compound & symmetry & system & lab value & method & remark & result \\
\hline
C12H12Br2Cl2CuN2 & No. 2 & +3% (001) biaxial strain & C12H12Br2Cl2CuN2 (P-1): a = 6.095, b = 7.472, c = 9.565 Å (single crystal, 111 K, single-crystal X-ray diffraction, on the paper's own axes) & HSE06+D3 & - & unit cell dimension a 6.373 angstrom; lattice parameter b 7.598 angstrom; c 9.468 angstrom; crystallographic density Dx 2.014 g/cm3; mean nearest-neighbour (NN) spacing 1.293 angstrom; smallest first-neighbour distance of hydrogen 1.084 angstrom \\
Ni5SnAs2 & No. 71 & - & - & MACE-MPA-0 (machine-learned potential) & without LO-TO splitting & highest phonon wavenumber at q = 0 (without LO–TO splitting) 239 cm⁻¹ \\
BaV4O9 & No. 59 & - & - & PBEsol+DMFT & - & maximum long-time d-shell magnetic moment in the paramagnetic phase 0.994 Bohr magnetons; max. instantaneous d moment 1.658 Bohr magnetons; QP mass enhancement 3.653 \\
Pd5Bi & No. 67 & under uniaxial strain of +2.25% in the [100] direction, other dimensions fixed & - & r²SCAN-L & - & calculated band gap 0.0 eV \\
RbBrCl2 & No. 166 & - & - & rMGGAC & - & average electron effective mass 1.41 m₀ \\
Ba2TiNbO6 & No. 123 & - & - & MACE-MPA-0 (machine-learned potential) & - & lowest zone-centre optic mode frequency (negative when imaginary) -98.75 cm⁻¹ \\
Fe6PtPdAg2 & No. 99 & - & - & HSE06 & - & net spin moment 2.0 Bohr magnetons per atom \\
NaNbF3 & No. 74 & - & - & PBEsol & doubtful: the cells may be in different spin or electronic states, so their differences needn't come from the stated change & formation energy per atom -2.1 eV per atom \\
MnFePtNi5 & No. 38 & - & - & optB88-vdW+SOC & - & calculated band gap 0.0 eV \\
YbNiIn2 & No. 63 & - & volume 21.08 Å³/atom (diffraction) & PBEsol & - & average volume per atom 20 Å3/atom \\
GdOH & No. 166 & - & - & r²SCAN+SOC & - & reciprocal of the direction-averaged inverse hole effective mass 0.852 m₀; maximum local spin moment 6.690 Bohr magnetons; maximum absolute local orbital moment 0.007 Bohr magnetons \\
ZrMoSiC3 & No. 156 & - & - & r²SCAN & - & crystallographic density Dx 5.277 g/cm3; mean nearest-neighbour (NN) spacing 1.990 angstrom; unit cell dimension a 3.377 angstrom; c 16.01 angstrom; Zr-site bond length averaged over the 4 nearest neighbours 2.154 angstrom \\
Sc4RhCo2Hg & No. 166 & +2.4% (0001) biaxial strain & - & HSE06 & - & net spin moment 0.3 Bohr magnetons per atom \\
Sc2Rh6B & No. 225 & - & - & r²SCAN & - & average volume per atom 14 Å3/atom \\
NbWS2Se2 & P-3m1 & - & - & GFN1-xTB (tight binding) & doubtful: it relaxed to a cell whose proportions differ from the given one's by over 8% & average volume per atom 17 Å3/atom \\
MgTiO3 (magnesium titanate) & No. 99 & - & MgTiO3 (R-3): volume 10.25 Å³/atom (diffraction) & PBEsol & - & average volume per atom 12 Å3/atom \\
SmIn2O4Cl & No. 123 & - & - & HSE06 & - & average volume per atom 17 Å3/atom \\
Mo12IrRh3 & No. 202 & - & - & PBEsol & - & calculated band gap 0.0 eV \\
HfTa2TiO8 & No. 10 & at p = 7.5 GPa & - & r²SCAN & - & net spin moment 0.2 Bohr magnetons per atom \\
Al6P2AsSb3 & No. 156 & - & - & SevenNet-l3i5 (machine-learned potential) & - & K0 57 GPa \\
Y2ScInN4 & No. 5 & - & - & r²SCAN & - & average volume per atom 13 Å3/atom \\
MgZn3Se4 & No. 9 & - & - & PBEsol & - & average electron effective mass 0.12 m₀ \\
Mg6Pd8SbAs & No. 10 & - & - & PBEsol & - & near-Fermi-level density of states (DOS, window half-width ≈ 0.4 eV) 0.343 states/eV per atom \\
Cd2Mn2SeTe3 & No. 156 & - & - & PBEsol & - & average volume per atom 30 Å3/atom \\
Pt2B & No. 58 & at p = 4 GPa & - & mBEEF & - & near-Fermi-level density of states (DOS, window half-width ≈ 0.2 eV) 0.244 states/eV per atom \\
Co2CuAl & No. 123 & in the unit cell of Ru2CuAl & - & LDA & - & net spin moment 0.3 Bohr magnetons per atom \\
MgZrNi2 & No. 123 & P4/mmm configuration, 67% heteroatomic pairs & - & r²SCAN & doubtful & energy relative to the Fm-3m ordering 76.92 meV per atom \\
monoclinic arsenic telluride & - & -0.8% (100) biaxial strain & As2Te3 (C2/m): a = 14.4 Å (300 K, on the paper's own axes); unstrained As2Te3 (monoclinic, C2/m): density 6.25 g/cm³ & HSE06+D3 & - & unit cell dimension a 14.53 angstrom; lattice parameter b 3.960 angstrom; c 9.861 angstrom; crystallographic density Dx 6.258 g/cm3; mean nearest-neighbour (NN) spacing 2.678 angstrom; smallest first-neighbour distance of tellurium 2.625 angstrom \\
Co4Si & No. 87 & AFM stacking of FM (001) layers & - & PBEsol+SOC & - & near-Fermi-level density of states (DOS, window half-width ≈ 0.4 eV) 1.561 states/eV per atom; maximum local spin moment 0.000 Bohr magnetons \\
ZrAu2Al & No. 194 & -2.4% (0001) biaxial strain & - & r²SCAN & - & near-Fermi-level density of states (DOS, window half-width ≈ 0.2 eV) 0.525 states/eV per atom; strain energy per atom 15.60 meV per atom; average in-plane stress (tensile positive) -5.420 GPa \\
Ga3BN2P2 & No. 156 & - & - & LDA+SOC & - & near-Fermi-level density of states (DOS, window half-width ≈ 0.2 eV) 0.092 states/eV per atom \\
Mn3CP & No. 63 & - & - & SevenNet-l3i5 (machine-learned potential) & doubtful: it relaxed to a cell whose proportions differ from the given one's by over 8% & K0 207 GPa \\